First-principles data

Task: estimate the mBEEF result for SrRuZn (space group P-6m2).
Answer: volume 22.7 Å³/atom

Q: What does HSE06 give for MgLaAgP2 (space group Cm)?
A: The volume is 22.0 Å³/atom.

Task: estimate the PBEsol result for CaIrO3-type magnesium metagermanate.
Answer: volume 9.2 Å³/atom
Measurements on MgGeO3 (C2/c) find a volume of 10.88 Å³/atom (293 K, diffraction).

Q: What does r2SCAN+rVV10+SOC give for rhombohedral BaMgAu₂ (space group R-3m)?
A: The volume is 26.2 Å³/atom.